Simulation summary

tetragonal TaCo3 [I4/mmm] by MACE-MPA-0 (machine-learned potential) => lowest optical phonon at the zone centre (negative if imaginary) 131.3 cm⁻¹
orthorhombic Zn5S2Se3 [Imm2] by TPSSh => calculated band gap 2.41 eV [experimental value: ZnS0.4Se0.6 (alloy, F-43m): band gap = 2.83 eV (film, optical transmittance)]
monoclinic Mg2VN3 [C2/c] by DFT-r2SCAN => electron effective mass 1.05 m_e
MgAs2P2 [P21/c] by BEEF-vdW (remark: doubtful: the gap is so narrow that the bands may be inverted) => electron effective mass 0.38 m_e
rhombohedral CdMg2S2Se [R3m], at a pressure of 8 GPa by PET-OMat-S+D3(BJ) (machine-learned potential) => volume 21.7 Å³/atom
tetragonal BaRhSnGe2 [I4mm] by DFT-PBEsol => elastic constant C33 135.7 GPa, elastic constant C44 38.49 GPa, Drude plasma energy (mean over directions) 3.956 eV, Drude plasma energy (in the basal plane) 3.796 eV, Drude plasma energy (along c) 4.258 eV, resistivity times mean free path, ρλ (mean over directions) 20.56 10⁻¹⁶ Ω m²
rhombohedral YAsO3 [R3m] by DFT-r2SCAN => static dielectric constant 7.0
orthorhombic MgCdZn3Te5 [Imm2] by HLE17 => electron effective mass 0.15 m_e
orthorhombic HfPd [Cmcm] by DFT-r2SCAN => volume 18.5 Å³/atom
tetragonal Ag2CdSnS4 [I-42m], at the lattice parameters of Ag2ZnSnS4 by DFT-r2SCAN => mean distance to the nearest neighbour 2.428 Å, mean distance from the Cd site to its 4 nearest neighbours 2.495 Å
orthorhombic Ca2EuLa3Zn3In3 [Imm2] by DFT-PBEsol => magnetic moment 0.60 μB/atom
tetragonal ZrCuAl2 [P4/mmm] by AM05 => density of states within about 0.2 eV of the Fermi level 0.390 states/eV per atom, mean Fermi velocity 5.482 10⁵ m/s
trigonal Hf3PtSe8 [P-3m1], (0001) in-plane biaxial strain of +0.8% by rVV10 => energy relative to the unstrained cell 1.344 meV/atom, mean in-plane stress, positive in tension 1.062 GPa
cubic palladium diantimonide [Fm-3m] by DFT-r2SCAN => lowest optical phonon at the zone centre (negative if imaginary) 106.9 cm⁻¹
rhombohedral potassium hexafluorotantalate(V) [R-3m], at the lattice parameters of TlTaF6 by evGW@r2SCAN => calculated smallest direct gap 12.60 eV
trigonal CuZrSe2 [P-3m1], at the lattice parameters of LiZrSe2 by HISS => calculated band gap 0.00 eV